[rev-vdW-DF2] rhombohedral MnSnS3 (space group R3m): cell volume per atom = 20.1 Å³ per atom
[PBE] trigonal HgZn3S4 (space group P3m1), +1.5% biaxial strain in the (0001) plane: cell volume per atom = 22.2 Å³ per atom
[rigid-ion Morse (force field)] monoclinic ZrGe2SiO8 (space group C2): cell volume per atom = 19.4 Å³ per atom
[PBEsol] CaPd5 (space group P6/mmm), +1.6% biaxial strain in the (0001) plane: cell volume per atom = 17.9 Å³ per atom; vs experimental value: unstrained CaPd5 (P6/mmm): volume 16.15 Å³/atom (diffraction)
[PBEsol] tetragonal TiNbN2 (space group P4/mmm), -1.6% biaxial strain in the (001) plane: cell volume per atom = 9.7 Å³ per atom
[PBEsol] orthorhombic PbSiGe2 (space group Ima2), C2 order: cell volume per atom = 26.0 Å³ per atom
[PET-OMat-S (machine-learned potential)] orthorhombic MoTi2Al6 (space group C222): cell volume per atom = 16.3 Å³ per atom
[PBE] tetragonal KScTi2O6 (space group P4/mmm): cell volume per atom = 11.6 Å³ per atom
[PBEsol] cubic LiCuAl2 (space group Fm-3m): cell volume per atom = 13.4 Å³ per atom
[PBE] monoclinic Sn3Ge3N8 (space group C2), +0.5% uniaxial strain along [100]: cell volume per atom = 13.4 Å³ per atom
[r²SCAN] AlInO3 (space group R-3): cell volume per atom = 10.5 Å³ per atom
[PBE+D3(BJ)] monoclinic MoSSe (space group Cm), +1.5% biaxial strain in the (100) plane: cell volume per atom = 19.0 Å³ per atom
[MACE-MPA-0+D3(BJ) (machine-learned potential)] monoclinic HfZrCl8 (space group P2), at 4 GPa: cell volume per atom = 23.7 Å³ per atom
[r²SCAN] trigonal InGaP2 (space group P3m1), +1% uniaxial strain along [0001]: cell volume per atom = 23.1 Å³ per atom
[SevenNet-0 (machine-learned potential)] monoclinic BiSbTe3 (space group Cc), at 1 GPa (remark: doubtful: it relaxed to a cell whose proportions differ from the given one's by over 8%): cell volume per atom = 34.2 Å³ per atom
[MEAM (force field)] NiMn (space group Amm2), at 5 GPa: cell volume per atom = 11.4 Å³ per atom; vs experimental value: NiMn (P4/mmm) at ambient pressure: volume 11.89 Å³/atom (diffraction)
[PBEsol] IrCu3 (space group Cmmm), at 12 GPa: cell volume per atom = 11.8 Å³ per atom
[rVV10] hexagonal TaNbS4 (space group P-6m2), +0.8% biaxial strain in the (0001) plane: cell volume per atom = 20.0 Å³ per atom
[PET-OMAD-S (machine-learned potential)] lautite (CuAsS) (space group Pnma): cell volume per atom = 18.9 Å³ per atom; vs experimental value: volume 19.35 Å³/atom (298 K, diffraction)
[AM05] orthorhombic CoCuGeSi (space group Pmc2_1), -1.2% uniaxial strain along [010]: cell volume per atom = 12.8 Å³ per atom
[GFN1-xTB (tight binding)] monoclinic Ga2PAs (space group Cm), +3% biaxial strain in the (001) plane: cell volume per atom = 24.0 Å³ per atom
[PBE] tetragonal ScHf3Al12 (space group P4mm), -2% uniaxial strain along [001]: cell volume per atom = 17.1 Å³ per atom
[PBE] orthorhombic CaMn2Ga3 (space group Cmcm): cell volume per atom = 18.2 Å³ per atom
[SevenNet-0 (machine-learned potential)] orthorhombic HfZrO4 (space group Pban): cell volume per atom = 11.5 Å³ per atom
[SevenNet-0 (machine-learned potential)] rhombohedral Cd2Zn3S3Se2 (space group R3m), -1.6% biaxial strain in the (0001) plane: cell volume per atom = 23.5 Å³ per atom
[SevenNet-0 (machine-learned potential)] monoclinic Sn3GeSi2N8 (space group Pm), +0.75% biaxial strain in the (001) plane: cell volume per atom = 14.2 Å³ per atom
[SevenNet-l3i5 (machine-learned potential)] orthorhombic LiNbO3 (space group Pnma): cell volume per atom = 11.1 Å³ per atom; vs experimental value: LiNbO3 (R3c): volume 10.62 Å³/atom (300 K, diffraction)
[TPSS] orthorhombic NiSi (space group Pmmn), -2.25% uniaxial strain along [100]: cell volume per atom = 11.2 Å³ per atom; vs experimental value: unstrained NiSi (Pnma): volume 12.15 Å³/atom (diffraction)
[GFN1-xTB (tight binding)] monoclinic W2SSe3 (space group C2/m): cell volume per atom = 18.4 Å³ per atom
[Stillinger-Weber (force field)] trigonal Zn2STe (space group P3m1): cell volume per atom = 24.3 Å³ per atom
[PBE+D3(BJ)] monoclinic In6Te3Se2S (space group Cm): cell volume per atom = 31.7 Å³ per atom
[PBEsol] orthorhombic Ta3WC4 (space group Pmmm): cell volume per atom = 10.7 Å³ per atom